Simulation summary

formula & symmetry & system & method & remark & result & observed \\
\hline
FeVAs2 & Pmc21 & +−+− spin arrangement & r²SCAN & - & net magnetization 0.0 Bohr magnetons per atom & - \\
niobium diselenide & Pa-3 & - & GFN1-xTB (tight binding) & - & average volume per atom 19 Å³ per atom & NbSe2 (P-6m2): volume = 21.56 Å³/atom (diffraction) \\
MgTaCo4Ga2 & P4/mmm & +0.75% uniaxial strain along [110] & PBEsol+DMFT & - & largest lasting magnetic moment of any d shell in the paramagnetic regime 0.292 μ_B; maximum equal-time d-shell moment 1.400 μ_B; effective mass enhancement 1.579 & - \\
SnLi4SiS6 & Cm & - & r2SCAN+SOC & doubtful & conduction-band effective mass 0.43 m_0 & - \\
Ni4VS4 & I-42m & fixed HfNi4S4 cell & PBEsol+DMFT & - & largest lasting magnetic moment of any d shell in the paramagnetic regime 0.455 μ_B; maximum equal-time d-shell moment 1.839 μ_B; effective mass enhancement 2.195 & - \\
Hg2Cd5Te7 & R3m & -1.5% (0001) biaxial strain & Stillinger-Weber (force field) & - & strain energy 3.761 meV atom⁻¹; mean biaxial stress (tension positive) -1.208 GPa & - \\
SnCuAuTe3 & P21/m & fixed AgCuSnTe3 cell & HSE06 & - & calculated E_g 0.0 eV & - \\
SnCo3Y3 & Cmcm & - & PBEsol & - & formation energy -0.4 eV atom⁻¹ & - \\
Ir3Si & I4/mcm & +4.5% (001) biaxial strain & HSE06 & - & density of electronic states g(E) within roughly 0.2 eV on either side of the Fermi level 0.504 states/eV per atom & - \\
Fe2Co2Ga & R-3m & - & PBEsol & - & bulk elastic modulus 205 GPa & - \\
Hf2SnGeO8 & Pmmn & - & PBEsol & - & conduction-band effective mass 0.38 m_0 & - \\
BiLuC3N6 & R3 & - & r²SCAN & doubtful & hole effective mass (harmonic mean over directions) 1.947 m_0 & - \\
Ta2SiSeTe & P3m1 & - & rev-vdW-DF2 & - & density of electronic states g(E) within roughly 0.2 eV on either side of the Fermi level 0.268 states/eV per atom & - \\
SnPb3Te4 & Cmmm & - & PBEsol & - & bulk elastic modulus 45 GPa & - \\
AlCdZnRh4Ti & P4mm & uniaxial strain ∥ [001]: +1% & SevenNet-0 (machine-learned potential) & - & average volume per atom 15 Å³ per atom & - \\
WYN3 & C2/c & at a pressure of 2.5 GPa & MACE-MPA-0+D3(BJ) (machine-learned potential) & - & average volume per atom 14 Å³ per atom & - \\
ordered MoS0.5Se1.5 & Cm & at a pressure of 0.5 GPa & rev-vdW-DF2 & - & average volume per atom 20 Å³ per atom & - \\
Pd12Pt3Fe & P4/mmm & - & EAM (force field) & without LO-TO splitting & highest optical phonon frequency at Γ 220 1/cm & - \\
TaLuN2 & P63/mmc & - & HSE06 & doubtful: it includes the strain energy of another functional's geometry & formation energy -1.6 eV atom⁻¹ & - \\
RuLi5O4 & C2/m & - & HSE06 & - & calculated E_g 2.7 eV & - \\
NiV & Pm-3m & - & r²SCAN & - & density of electronic states g(E) within roughly 0.2 eV on either side of the Fermi level 1.139 states/eV per atom; Fermi velocity averaged over the Fermi surface 2.936 10⁵ m/s; spin polarisation of the electronic states near the Fermi level 8.30 %; maximum atom-resolved spin moment 1.591 μ_B & - \\
Co10Cu2MoW3 & P4/mmm & - & PBEsol & - & formation energy 0.0 eV atom⁻¹ & - \\
C12H4Cl4S4 & P21/c & - & LDA & doubtful & conduction-band effective mass 8.92 m_0 & - \\
Tl2WMoO8 & Cmmm & - & rMS-RPBEl & doubtful: it includes the strain energy of another functional's geometry & energy relative to the Immm ordering 1.721 meV atom⁻¹ & - \\
SnCd3SSe3 & I4mm & on the lattice of SnGe3SSe3 & PBEsol & - & density of electronic states g(E) within roughly 0.2 eV on either side of the Fermi level 0.179 states/eV per atom & - \\
Ni12Co3Fe & P4/mmm & - & EAM (force field) & - & average volume per atom 11 Å³ per atom & - \\
ordered Ir2Si0.5Ge0.5 & Pmn21 & - & r²SCAN & - & density of electronic states g(E) within roughly 0.4 eV on either side of the Fermi level 0.486 states/eV per atom & - \\
FeRuBi2O6 & Cm & - & LAK & doubtful: it includes the strain energy of another functional's geometry & formation energy -1.3 eV atom⁻¹ & - \\
Sn4SbAs2 & P1 & - & LDA & doubtful: it includes the strain energy of another functional's geometry & formation energy 0.0 eV atom⁻¹ & - \\
InAu2AgSb2 & P-4m2 & - & LDA & - & calculated E_g 0.0 eV & - \\
BeCu2GeS4 & Aem2 & - & SevenNet-0 (machine-learned potential) & - & average volume per atom 18 Å³ per atom & - \\
MnNa3Cl5 & I4/mcm & - & r²SCAN & - & conduction-band effective mass 4.05 m_0 & - \\